formula; symmetry; method; result; expt.
NaNb3O8; P21/c; HSE06; calculated band gap 4.63 eV; -
Fe2Bi5O12; C2/m; PBEsol+DMFT at 600 K with no U on the anions, paramagnetic, from the conductivity under 0.5 eV; plasma energy of the conductivity under 0.5 eV by DMFT 1.13 eV; -
stannite-type ZnCu2SiS4; -; HSE06; volume 18.3 Å³/atom; ZnCu2SiS4 (Pmn21): volume 18.26 Å³/atom (296 K, diffraction)
scheelite-type ReCsO4; -; r2SCAN; "density 4.95 g/cm³; energy above competing phases -200 meV/atom; cohesive energy 5.32 eV/atom"; ReCsO4 (orthorhombic H0_4, Pnma): density 4.99 g/cm³